DFT results

According to vdW-DF-cx, ZnIr2Cr (space group P4/mmm) (remark: doubtful: it includes the strain energy of another functional's geometry) has an energy of formation of -0.24 eV/atom. At the r2SCAN level, Cu4Zr2TeS5 (space group Cm) shows an energy of formation of -0.97 eV/atom. According to HSE06, Ba6PtS5 (space group C2/m) has an energy of formation of -2.05 eV/atom. At the MACE-MPA-0 (machine-learned potential) level, AlSr2GeP (space group P2_1/m) shows an energy of formation of -0.73 eV/atom. According to TM, Sn2AuSb (space group R-3m) (remark: doubtful: it includes the strain energy of another functional's geometry) has an energy of formation of -0.09 eV/atom. According to PBEsol, Nb2Ca2O7 (space group C2/m) has an energy of formation of -2.98 eV/atom. Experimentally, Nb2Ca2O7 (P21) has a formation enthalpy of -3346 kJ/mol (298.15 K). According to r2SCAN, Mo5WIr4Ni2 (space group Cm) has an energy of formation of -0.04 eV/atom. According to r2SCAN+rVV10, CoPSe (space group Pca2_1) has an energy of formation of -0.50 eV/atom.